Calculated properties

- Rb2HfI6 [Fm-3m]: r2SCAN+rVV10 formation enthalpy -1.38 eV/atom
- Sr4Fe3ZrO12 [Im-3]: DFT (PBE) formation enthalpy -2.28 eV/atom
- Co4Cr16O39 [Pmm2]: r2SCAN+U formation enthalpy -1.84 eV/atom
- AgZrF6 [P-1]: r2SCAN meta-GGA formation enthalpy -2.96 eV/atom
- ferroelectric LN [R3c]: DFT (PBE) formation enthalpy -2.57 eV/atom; vs lab value: formation enthalpy -1338 kJ/mol
- SiH3F [Pnma]: r2SCAN+D4 formation enthalpy -0.81 eV/atom
- Cs4Ni3PdCl12 [Im-3m]: r2SCAN+U+rVV10 formation enthalpy -1.48 eV/atom
- BPS3 [P212121]: r2SCAN+rVV10 formation enthalpy -0.32 eV/atom
- KCd(NO2)3 [R3]: r2SCAN meta-GGA formation enthalpy -0.70 eV/atom
- TiW4 [R-3m]: DFT (PBE) formation enthalpy -0.09 eV/atom
- copper(II) telluride (CuTe) [P42/mnm]: r2SCAN+rVV10 formation enthalpy -0.03 eV/atom; vs lab value: CuTe (Pmmn): formation enthalpy -23.19 kJ/mol (powder, 298 K, high-speed emf)
- Ca2AsF [I-42d]: r2SCAN meta-GGA formation enthalpy -2.20 eV/atom